Simulation summary

Task: estimate the GGA-PBEsol result for the (100) surface plane of Ga1 In3 Te4 (space group I-42m) (4.1 Å film).
Answer: E_vac − E_CBM 4.42 eV

Task: estimate the HSE result for a two-dimensional (2D) nanosheet of Sb2 Se1 Te2 (space group R3m) (3 layers) (remark: doubtful).
Answer: E_vac − E_CBM 4.09 eV

Q: What does PBEsol+U give for the (010) surface plane of Co1 F4 Na1 (space group Cmmm) (3.6 Å film)?
A: The E_vac − E_CBM is 5.99 eV.

Q: What does LDA give for a two-dimensional (2D) nanosheet of Hf2 S8 Sn1 Ti1 (space group Pm) (1 layer)?
A: The E_vac − E_CBM is 5.98 eV.

Q: What does GGA-PBE give for the (11-20) surface plane of Cd2 Mg1 S2 Se1 (space group P3m1) (6.3 Å film)?
A: The E_vac − E_CBM is 3.94 eV.

Q: What does vdW-DF-cx give for the (001) surface plane of B1 ZnO (14.9 Å film)?
A: The E_vac − E_CBM is 3.90 eV.
Experiment gives ZnO (P63mc) an electron affinity of 4.3 eV (quoted as conduction band energy).

Q: What does GGA-PBEsol give for the (11-20) surface plane of C1 F1 K1 O3 Sr1 (space group P-6m2) (5.2 Å film)?
A: The E_vac − E_CBM is 1.65 eV.

Q: What does r²SCAN give for the (100) surface plane of Ag1 Te2 Y1 (space group P-421m) (3.5 Å film)?
A: The E_vac − E_CBM is 4.06 eV.

Q: What does LAK give for the (100) surface of InGa2PSb2 (space group I-4m2) (8.5 Å film)?
A: The E_vac − E_CBM is 4.05 eV.

Task: estimate the PBE+D3(BJ) result for a two-dimensional (2D) nanosheet of S1 Se1 Zr1 (space group P3m1) (5 layers) (remark: doubtful).
Answer: E_vac − E_CBM 5.25 eV

Task: estimate the GGA-PBE result for the (100) surface plane of Cl1 Cs1 O3 (space group Pmn21) (9.8 Å film).
Answer: E_vac − E_CBM 1.11 eV

Task: estimate the GGA-PBE result for the (100) surface plane of H1 In1 O2 (space group Pmn21) (6.7 Å film).
Answer: E_vac − E_CBM 5.10 eV

Q: What does r²SCAN give for a two-dimensional (2D) nanosheet of Mo1 Te2?
A: The E_vac − E_CBM is 3.93 eV.

Q: What does GGA-PBE give for the (001) surface plane of Hf1 O2 (space group Pbca) (15.1 Å film)?
A: The E_vac − E_CBM is 3.83 eV.
When Hf1 O2 (phase not stated) is measured, the electron affinity is 2.5 eV.

Task: estimate the GGA-PBE result for the (001) surface of orthorhombic CaTiO3 (space group Pnma) (5.3 Å film).
Answer: E_vac − E_CBM 3.00 eV

Task: estimate the r²SCAN result for the (100) surface plane of B3 N1 P2 (space group Imm2) (9.0 Å film).
Answer: E_vac − E_CBM 4.47 eV

Q: What does RPBE give for the (11-20) surface plane of Mg1 S1 Se1 Zn1 (space group P3m1) (8.1 Å film)?
A: The E_vac − E_CBM is 3.32 eV.

Task: estimate the r²SCAN+rVV10 result for a two-dimensional (2D) nanosheet of orthorhombic SnSe (space group Pnma) (3 layers).
Answer: E_vac − E_CBM 3.56 eV
Experiment gives SnSe (orthorhombic (GeS-type, Pnma)) an electron affinity of 4.03 eV ((100) face, photoemission plus optical absorption).

Q: What does PBE+D3(BJ) give for the (11-20) surface plane of α-LiAlO2 (14.0 Å film)?
A: The E_vac − E_CBM is 2.12 eV.

Q: What does HSE06@PBE give for the (100) surface plane of Cd1 Hg1 S2 (space group Pmn21) (8.5 Å film)?
A: The E_vac − E_CBM is 4.34 eV.

Task: estimate the GGA-PBEsol result for the (010) surface plane of Cd1 Hg1 Te3 Zn1 (space group Imm2) (4.5 Å film).
Answer: E_vac − E_CBM 3.61 eV

Task: estimate the r²SCAN+rVV10 result for a sheet of Ge2BiSb3Te8 (space group Cm) (1 layer) (remark: doubtful).
Answer: E_vac − E_CBM 4.15 eV

Q: What does GGA-PBE give for a sheet of gamma-GaSe (space group R3m) (3 layers)?
A: The E_vac − E_CBM is 4.10 eV.
In experiments on GaSe (phase not stated), the electron affinity is 3.35 eV.

Task: estimate the LDA result for the (11-20) surface plane of Cd1 Hg2 S3 (space group P3m1) (8.3 Å film).
Answer: E_vac − E_CBM 4.83 eV